Co2NiSi6 (P-3m1) by AM05 -> DOS within ~0.4 eV of E_F 0.228 states/eV per atom
TaNb2N3 (P-6m2), substitutional C on the N site (next to 3 Nb and 3 Ta), 16.7% C by DFT-LDA -> DOS within ~0.4 eV of E_F 0.262 states/eV per atom
LaB4C2 (Amm2) by DFT (PBE) -> DOS within ~0.4 eV of E_F 0.199 states/eV per atom
C15 ZrMo2 (Fd-3m), substitutional W on the Zr site, 1 in 8 by DFT (PBE) -> DOS within ~0.4 eV of E_F 0.676 states/eV per atom
YNi4B (P6/mmm), substitutional Sc on the Y site (18-fold site), 25% Sc by r2SCAN meta-GGA -> DOS within ~0.4 eV of E_F 0.535 states/eV per atom
Ge5C (P-62m) by DFT (PBEsol) -> DOS within ~0.4 eV of E_F 0.085 states/eV per atom
Y3Ti3Al2C2 (Cmm2), substitutional In on the Al site (12-fold site), 1 in 6 by r2SCAN meta-GGA -> DOS within ~0.4 eV of E_F 0.641 states/eV per atom
MoVS4 (P-6m2) by MS2 -> DOS within ~0.4 eV of E_F 0.172 states/eV per atom, spin polarization near E_F -32.59 %, maximum local spin moment 0.839 μ_B
ordered Ta0.5Nb0.5S2 (P-6m2), neutral C interstitial, 24-atom cell by rVV10 (remark: doubtful) -> DOS within ~0.4 eV of E_F 0.536 states/eV per atom
ordered Sn0.5Ge0.5 (R-3m) by DFT (PBEsol) -> DOS within ~0.4 eV of E_F 0.077 states/eV per atom
WNbS2Se2 (P3m1) by r2SCAN meta-GGA (remark: doubtful) -> DOS within ~0.4 eV of E_F 0.370 states/eV per atom
Ti2NbRu3 (Cmmm) by MS2 (remark: doubtful) -> DOS within ~0.4 eV of E_F 0.533 states/eV per atom
Li2Ag4SnGe (R-3m) by DFT (PBEsol) -> DOS within ~0.4 eV of E_F 0.250 states/eV per atom
Nb4CoP (P4/mcc) by r2SCAN meta-GGA -> DOS within ~0.4 eV of E_F 0.828 states/eV per atom
Ti2CN (R-3m) by rSCAN -> DOS within ~0.4 eV of E_F 0.310 states/eV per atom
Pd6InPb (P4/mmm) by DFT-LDA (remark: doubtful) -> DOS within ~0.4 eV of E_F 0.524 states/eV per atom
ZrMoN2 (P-6m2), neutral Zr-on-Mo antisite, 36-atom cell by LAK -> DOS within ~0.4 eV of E_F 0.211 states/eV per atom
TiHf2C2N (I4mm) by DFT (PBEsol) -> DOS within ~0.4 eV of E_F 0.238 states/eV per atom
TaTi2NbO8 (Pmmm) by DFT (PBEsol) -> DOS within ~0.4 eV of E_F 0.528 states/eV per atom, spin polarization near E_F 13.75 %, maximum local spin moment 0.167 μ_B
CdGeBi2 (P-4m2), Sn substituting for Bi, 6.25% Sn by BLYP -> DOS within ~0.4 eV of E_F 0.547 states/eV per atom
Si7C (P-43m) by DFT (PBE) -> DOS within ~0.4 eV of E_F 0.071 states/eV per atom
copper aluminum telluride (CuAlTe2) (R-3m), substitutional Zn on the Cu site, 1 in 7 by SCAN -> DOS within ~0.4 eV of E_F 0.317 states/eV per atom
Ir2NbVO8 (Pmmm), substitutional F on the O site (next to 1 Ir and 2 Nb), 1 in 16 by DFT-LDA -> DOS within ~0.4 eV of E_F 0.472 states/eV per atom, net spin magnetization integrated over the cell 0.000 μ_B, maximum local spin moment 0.001 μ_B
NbW3Se8 (Pmm2), neutral Nb on the W site (site 1 of 3), 24-atom cell by DFT-LDA -> DOS within ~0.4 eV of E_F 0.362 states/eV per atom
AlB2-type niobium diboride, substitutional C on the B site, under +1.2% of biaxial strain in the (0001) plane, 12.5% C by DFT (PBEsol) -> DOS within ~0.4 eV of E_F 0.367 states/eV per atom
NiFe (R-3m) by DFT (PBEsol) -> DOS within ~0.4 eV of E_F 1.088 states/eV per atom, spin polarization near E_F -35.90 %, maximum local spin moment 2.415 μ_B [observed: NiFe (alloy, Fm-3m): ordered moment 2.6 μB (for Fe, neutron diffuse scattering)]
D022 vanadium trialuminide, neutral N interstitial, 36-atom cell by DFT-LDA -> DOS within ~0.4 eV of E_F 0.372 states/eV per atom
TaWSe4 (P-6m2), substitutional As on the Se site (next to 3 W), 1 in 16 by PBE+D3(BJ) (remark: doubtful) -> DOS within ~0.4 eV of E_F 0.489 states/eV per atom
Ca2Ir3O8 (R-3m) by DFT (PBEsol) (remark: doubtful: the average over energy may be far from the value at the Fermi level itself, and can even change the other way) -> DOS within ~0.4 eV of E_F 0.492 states/eV per atom
In4PAsSb2 (R3m), under -0.5% of biaxial strain in the (0001) plane by DFT (PBE) -> DOS within ~0.4 eV of E_F 0.075 states/eV per atom
Hf3S2Se3Te (P3m1), neutral Li interstitial, 36-atom cell by LAK -> DOS within ~0.4 eV of E_F 0.193 states/eV per atom
LaFeSi (P4/nmm), neutral native Fe interstitial, 24-atom cell by DFT-LDA -> DOS within ~0.4 eV of E_F 0.892 states/eV per atom